According to r²SCAN, tetragonal NiFe₂B (I4̄) has a cell volume per atom of 9.7 Å³ per atom.

According to PBEsol, tetragonal Ru₂IrSc (P4/mmm) has a cell volume per atom of 14.6 Å³ per atom.

At the r2SCAN+rVV10 level, orthorhombic Cu₃NiO₆ (Cmmm) shows a cell volume per atom of 9.6 Å³ per atom.

At the r²SCAN level, tetragonal Zn₂CdMgTe₄ (I4̄m2) shows a cell volume per atom of 25.6 Å³ per atom.

According to r2SCAN+rVV10, TiCu3 (Pm-3m) has a cell volume per atom of 13.0 Å³ per atom.

According to PBEsol, hexagonal SiSn (P6₃mc) has a cell volume per atom of 26.9 Å³ per atom.

At the PBEsol level, stannite Cu2CdGeSe4 (I-42m) (-3% biaxial strain in the (100) plane) shows a cell volume per atom of 22.2 Å³ per atom.

At the PET-MAD-S 1.6 (machine-learned potential) level, cubic perovskite barium titanate shows a cell volume per atom of 12.7 Å³ per atom. Experimentally, it has a volume of 12.86 Å³/atom (diffraction).

At the r²SCAN level, tetragonal AgPdK₅O₂ (P4/mmm) (+1% uniaxial strain along [001]) shows a cell volume per atom of 29.2 Å³ per atom.

According to HSE06, tetragonal CoGdGe₃ (I4mm) has a cell volume per atom of 17.5 Å³ per atom.

At the MACE-MPA-0 (machine-learned potential) level, hexagonal TlY₂RbSe₄ (P6̄m2) (+1% biaxial strain in the (11-20) plane) shows a cell volume per atom of 31.2 Å³ per atom.

At the r2SCAN+rVV10 level, rhombohedral Ru₇Mo₆ (R3̄m) shows a cell volume per atom of 14.8 Å³ per atom.

At the r2SCAN+D3(BJ) level, orthorhombic chlorine (Cl) (Cmce) shows a cell volume per atom of 26.2 Å³ per atom. As measured, it has a volume of 27.89 Å³/atom (55 K, diffraction).

At the HSE06 level, tetragonal scheelite bismuth vanadate (-2% uniaxial strain along [001]) shows a cell volume per atom of 12.6 Å³ per atom. In experiments on unstrained BiVO4 (Pbcn), the volume is 13.51 Å³/atom (diffraction).

According to MACE-MPA-0 (machine-learned potential), tetragonal Mn₆Mo₃CrV₂ (I4mm) (at 1.5 GPa) has a cell volume per atom of 12.6 Å³ per atom.

At the r2SCAN+SOC level, monoclinic Ga₅InAu₂Sr₂ (C2) shows a cell volume per atom of 21.8 Å³ per atom.

At the PET-MAD-S 1.6 (machine-learned potential) level, trigonal MoTa₃N₂ (P3m1) (+3% biaxial strain in the (0001) plane) shows a cell volume per atom of 13.5 Å³ per atom.

According to rev-vdW-DF2, hexagonal B₂Cl₃I₃ (P6̄) (at 1 GPa) has a cell volume per atom of 30.9 Å³ per atom.

According to r²SCAN, orthorhombic LuYO₃ (Pnma) (+1.5% biaxial strain in the (100) plane) has a cell volume per atom of 13.8 Å³ per atom.

According to PBEsol+D3(BJ), fluorite-type SiO2 (Fm-3m) has a cell volume per atom of 7.8 Å³ per atom. In experiments on SiO2 (P3221), the volume is 12.56 Å³/atom (diffraction).

According to BEEF-vdW, trigonal Al₂CrZr₃C₂ (P3m1) has a cell volume per atom of 15.9 Å³ per atom.

At the PET-OMat-S (machine-learned potential) level, orthorhombic SnNi₅ (Cmmm) (+2% biaxial strain in the (001) plane) shows a cell volume per atom of 12.4 Å³ per atom.

At the EAM (force field) level, Pt6AgAu (P4/mmm) shows a cell volume per atom of 15.3 Å³ per atom.

At the mBEEF level, tetragonal CdPbF₄ (P4/mmm) (at 5 GPa) shows a cell volume per atom of 14.7 Å³ per atom.